inverse Heusler Fe2CoSi (space group F-43m) by HSE (remark: doubtful) => mean atomic volume 11.2 Å3/atom
BaBi$_2$S$_6$ (space group No. 162) by r²SCAN => mean atomic volume 30.2 Å3/atom
Al$_6$Cu$_2$NiPt (space group No. 156), under biaxial strain of +0.5% in the (0001) plane by GGA-PBEsol => mean atomic volume 14.8 Å3/atom
Ag$_4$CoCu$_3$ (space group No. 156) by MACE-MPA-0 (machine-learned potential) => mean atomic volume 15.1 Å3/atom
PTeU (space group No. 139) by LDA => mean atomic volume 21.7 Å3/atom; vs experimental value: volume 23.85 Å³/atom (diffraction)
Mg$_2$O$_4$Pd (space group No. 65) by GGA-PBEsol => mean atomic volume 10.8 Å3/atom
ZnInPO (space group Pmc21), -0.75% uniaxial strain along [100] by GGA-PBEsol => mean atomic volume 17.6 Å3/atom
Sn$_3$Y (space group No. 139) by r²SCAN => mean atomic volume 26.6 Å3/atom
Cu$_2$Si$_2$Zn (space group No. 12), under biaxial strain of +1% in the (001) plane by HSE => mean atomic volume 15.1 Å3/atom
Ge$_2$SeTe (space group No. 8), under biaxial strain of +3% in the (001) plane by r²SCAN => mean atomic volume 26.8 Å3/atom
Br$_4$ITl$_5$ (space group No. 12), under biaxial strain of +3% in the (001) plane by PET-OMAD-S (machine-learned potential) => mean atomic volume 36.8 Å3/atom
Ge$_2$K$_2$O$_7$PbSr (space group No. 143) by r²SCAN => mean atomic volume 18.1 Å3/atom